Simulation summary

Crystal	Symmetry	Case	Theory	Remark	Result	lab value
RuIrP	F-43m	wavelength: 450, thickness: 10	GGA-PBEsol	-	plasma energy (minimum over polarisation directions) 8.19 eV; optical reflectivity at a wavelength of 450 nm 48 %; plasmonic figure of merit −ε′/ε″ at 450 nm 0.02; CIELAB lightness 73; CIELAB a* 15; yellowness (b*) 0.00	-
Li3Al2Nb3O12	R-3	-	r²SCAN	-	atomic volume 9.9 Å³/atom	-
KTaB2O6	Pmc21	-	GGA-PBEsol	-	net spin moment 0.00 μB per atom	-
BaZn5	P6/mmm	-	r²SCAN	-	net spin moment 0.00 μB per atom	-
BiCuSCl2	Cmc21	-	HSE	-	ΔHf -0.68 eV per atom	-
Mg5SiSb2	R-3m	-	r²SCAN+rVV10	-	net spin moment 0.00 μB per atom	-
LuIr	Cmcm	no spin	r²SCAN+rVV10	-	atomic volume 19.1 Å³/atom	LuIr (Pm-3m): volume = 18.50 Å³/atom (diffraction)
Ag4CoSc3O8	R-3m	-	r²SCAN+rVV10	-	D_calc 6.08 g/cm3; signed distance to the hull of all other phases (positive above) 53 meV atom⁻¹; crystal binding energy relative to isolated atoms 5.42 eV per atom	-
Li2ZnGa	P63/mmc	-	r²SCAN+rVV10, for the best-conducting or the mean polarisation	above a zero of ε1 at 2.69 eV that is too damped to count	energy ħω_pl of the lowest plasma resonance (highest-conductivity or mean polarisation) 12.37 eV	-
rock-salt AgBr	Fm-3m	-	vdW-DF-cx	-	ΔHf -0.28 eV per atom	formation enthalpy = -100.4 kJ/mol (bromargyrite, 298 K)
Au2GaAl3	P-4m2	-	GGA-PBEsol	-	atomic volume 18.1 Å³/atom	-
Lu2YS4	C2/m	wavelength: 633, thickness: 10	GGA-PBEsol	-	yellowness (b*) -15; C*ab 15; fraction of incident solar radiation absorbed by a flat surface 67 %; T_vis (daylight, 10 nm thick film) 86 %; width of the hyperbolic energy window 0.04 eV; ΔR between polarizations at 633 nm 6 points	-
CsNiTlAs2	Cmcm	-	HSE	-	calculated band gap 1.09 eV	-
YN	P63/mmc	no spin	r²SCAN	-	atomic volume 17.1 Å³/atom	YN (Fm-3m): volume = 14.50 Å³/atom (diffraction)
CrP3	Pnma	-	r²SCAN	-	atomic volume 16.7 Å³/atom	-
Th2SbP	R-3m	-	GGA-PBEsol	-	300 K nanowire resistivity for a square cross section 8 nm on a side 49.8 μΩ·cm	-
TbScW2C3	Cm	-	PBEsol, at 300 K with vibrations	-	mean atomic volume at T = 300 K from the PBEsol functional with lattice vibrations 13.80 Å³/atom	-
MgMn2Bi2	P-3m1	-	r²SCAN	-	atomic volume 26.0 Å³/atom	-
CdSnF6	R-3	-	r²SCAN	without LO-TO splitting	highest optical phonon frequency at Γ 605 cm⁻¹	-
RaSrPbF6	Imm2	-	HSE	without LO-TO splitting	highest optical phonon frequency at Γ 313 cm⁻¹	-
NaLiPdP2	Cmcm	-	r²SCAN+rVV10	-	atomic volume 18.3 Å³/atom	-
LaRu2AlGe	I4mm	-	r²SCAN	-	net spin moment 0.00 μB per atom	-
Na2Ag2I	R-3m	-	r²SCAN+rVV10	-	net spin moment 0.00 μB per atom	-
Bi2SI	R-3m	-	rev-vdW-DF2	-	D_calc 7.19 g/cm3; signed distance to the hull of all other phases (positive above) 33 meV atom⁻¹; DOS(EF) 0.05 per eV per atom	-
CaHBr	R-3m	-	r²SCAN+rVV10	-	net spin moment 0.00 μB per atom	-
Sr2Hg	I4/mmm	-	r²SCAN+rVV10	-	atomic volume 38.0 Å³/atom	-
LiSnAsTe	Pmn21	-	GGA-PBEsol	-	ΔHf -0.35 eV per atom	-
Pb2GaF7	Fm-3m	-	r²SCAN	-	D_calc 6.96 g/cm3; signed distance to the hull of all other phases (positive above) 566 meV atom⁻¹; crystal binding energy relative to isolated atoms 3.62 eV per atom	-
Pd4GaAl5	P-3m1	-	r²SCAN	-	width of the hyperbolic energy window 0.00 eV; C*ab 11; CIELAB lightness 78; CIELAB a* 1; yellowness (b*) 10; plasma energy (minimum over polarisation directions) 4.42 eV	-
BaSi2Se5	Pnma	-	r²SCAN+rVV10	-	ΔHf -0.99 eV per atom	-
WOCl4	I4	-	a switching path (energies and Berry phases in r²SCAN+D4)	-	theoretical polarization switching field 7.7 MV/cm	-
Heusler ScPd2In	-	-	anisotropic Eliashberg theory in PBEsol	-	critical temperature within the anisotropic Migdal–Eliashberg formalism 0.6 K	-